Computed values

formula  symmetry  system  method  remark  result  experimental value
tetragonal Cs₃Au₂I  P4/mmm, #123  -  SevenNet-0 (machine-learned potential)  without LO-TO splitting  highest Γ-point phonon frequency 61 1/cm  -
alpha-BiFeO₃  -  (10-10) plane strained biaxially by +2%, remaining dimensions unchanged  MS-B86bl  -  calculated smallest direct gap 1.596 eV  -
rhombohedral Ra₂AsI  R-3m, #166  -  N12-SX  -  calculated energy band gap 2.00 eV  -
orthorhombic LaNi₂PN  Cmcm, #63  -  r2SCAN  -  density of states N(E) averaged over approximately EF ± 0.2 eV 0.620 states/eV per atom  -
CaPtNiGa2  I-4m2  -  r2SCAN  -  mass per unit volume 8.221 g/cc; mean nearest-neighbour distance 2.586 angstrom; length of lattice vector a 4.041 angstrom; unit cell dimension c 10.72 angstrom; average Pt-site bond length (4 nearest neighbors) 2.448 angstrom  -
tetragonal ordered Zn₀.₅Cd₀.₅S  P-4m2, #115  -  LDA  doubtful  mean electronic dielectric constant ε∞ 6.470; static refractive index n(0) averaged over directions 2.544  -
monoclinic CaSn₂O₅  C2/c, #15  -  HSE06  -  calculated smallest direct gap 3.327 eV  -
tetragonal MoRh₆Al  P4/mmm, #123  -  PET-OMAD-S (machine-learned potential)  without LO-TO splitting  highest Γ-point phonon frequency 272 1/cm  -
tetragonal HfZr₂TiO₈  P-42m, #111  -  r2SCAN  -  static dielectric constant κ 29.6  -
monoclinic YScAl₂N₄  C2/m, #12  (010) plane strained biaxially by +2.4%, remaining dimensions unchanged  r2SCAN  -  mean nearest-neighbour distance 2.111 angstrom; minimum distance from N to its nearest neighbors 2.048 angstrom; largest N–ligand distance in the first coordination shell 2.615 angstrom  -
trigonal Ga₂AlAsN₂  P3m1, #156  -  PET-MAD-S 1.6 (machine-learned potential)  -  Voigt–Reuss–Hill shear modulus 58.16 GPa; VRH-averaged elastic modulus E 151.9 GPa; second-order elastic constant C11 196.8 GPa; second-order elastic constant C12 84.31 GPa; second-order elastic constant C13 87.74 GPa; second-order elastic constant C33 270.6 GPa  -
monoclinic GaBP₂  Cm, #8  -  r2SCAN  -  average electron effective mass 0.31 m_e  -
Mo2Al  I4/mcm  -  HSE06  -  calculated energy band gap 0.00 eV  -
CsRb2SbF6  R3  -  PBEsol  -  average volume per atom 21.8 Å^3/atom  -
Ba2SrLu4O9  R3  -  PBEsol  -  formation enthalpy -3.29 eV atom⁻¹  -
trigonal MgYIr₂Ge₂  P-3m1, #164  -  BLYP  -  calculated energy band gap 0.00 eV  -
Hf2CCd  R3m  -  LDA  -  formation enthalpy -0.61 eV atom⁻¹  -
scheelite-type ScVO₄  -  biaxial ε∥ = -0.75%, (001) plane  PBEsol  -  average volume per atom 10.2 Å^3/atom  unstrained ScVO4 (I41/amd): volume 11.79 Å³/atom (296 K, diffraction)
tetragonal K₂CdSnS₄  I-42m, #121  -  HSE06  -  calculated energy band gap 3.22 eV  K2CdSnS4 (monoclinic): band gap 2.2 eV
SrAu2CuGe  Imm2  -  LDA  doubtful: it includes the strain energy of another functional's geometry  formation enthalpy -0.33 eV atom⁻¹  -
tetragonal CsBe₄P₃  P4/mmm, #123  -  DD-r2SCANH  -  calculated energy band gap 1.77 eV  -
hexagonal MgB₂  -  -  PBEsol  -  formation enthalpy -0.13 eV atom⁻¹  formation enthalpy -51.5 kJ/mol (calorimetry)
L12 NbAl₃  -  -  PET-OMAD-S (machine-learned potential)  without LO-TO splitting  highest Γ-point phonon frequency 321 1/cm  -
MgTe  F-43m  +2.4% uniaxial strain along [110], other dimensions held  r2SCAN  -  mean nearest-neighbour distance 2.813 angstrom; minimum distance from Te to its nearest neighbors 2.813 angstrom; largest Te–ligand distance in the first coordination shell 2.827 angstrom  -